{"compound": "L12 TiCo3", "space_group": "Pm-3m", "system": "-1.5% biaxial strain in the (001) plane", "method": "AM05+SOC", "net magnetic moment μ [Bohr magnetons per atom]": 0.67}
{"compound": "Mo2InGaO6", "space_group": "Pm", "method": "BEEF-vdW", "net magnetic moment μ [Bohr magnetons per atom]": 0.39}
{"compound": "CoRu3Ni4", "space_group": "P4/mmm", "method": "GGA-PBEsol", "net magnetic moment μ [Bohr magnetons per atom]": 0.33}
{"compound": "L10 CoPt", "space_group": "P4/mmm", "system": "+1% uniaxial strain along [001]", "measured": "unstrained CoPt (P4/mmm): net moment 1.2 μB/atom", "method": "GGA-PBEsol", "net magnetic moment μ [Bohr magnetons per atom]": 1.11}
{"compound": "NiSnF6", "space_group": "R-3", "method": "r2SCAN+rVV10", "net magnetic moment μ [Bohr magnetons per atom]": 0.25}
{"compound": "Fe5W3", "space_group": "R32", "method": "HSE06", "net magnetic moment μ [Bohr magnetons per atom]": 1.48}
{"compound": "Mg5VO6", "space_group": "C2/m", "method": "r2SCAN+rVV10", "net magnetic moment μ [Bohr magnetons per atom]": 0.25}
{"compound": "TiMnRhGe", "space_group": "F-43m", "system": "on the lattice of TiMnRhSn", "method": "PBEsol+SOC", "net magnetic moment μ [Bohr magnetons per atom]": 0.00}
{"compound": "Fe3Zn", "space_group": "P4/mmm", "method": "r²SCAN", "net magnetic moment μ [Bohr magnetons per atom]": 2.04}
{"compound": "VMnIrNi", "space_group": "Pmmm", "system": "-1% uniaxial strain along [100]", "method": "r²SCAN", "remark": "doubtful", "net magnetic moment μ [Bohr magnetons per atom]": 0.61}
{"compound": "LiFeBr4", "space_group": "I-4", "method": "HSE06", "net magnetic moment μ [Bohr magnetons per atom]": 0.83}
{"compound": "paramontroseite VO2", "space_group": "Pnma", "method": "r2SCAN+rVV10", "net magnetic moment μ [Bohr magnetons per atom]": 0.33}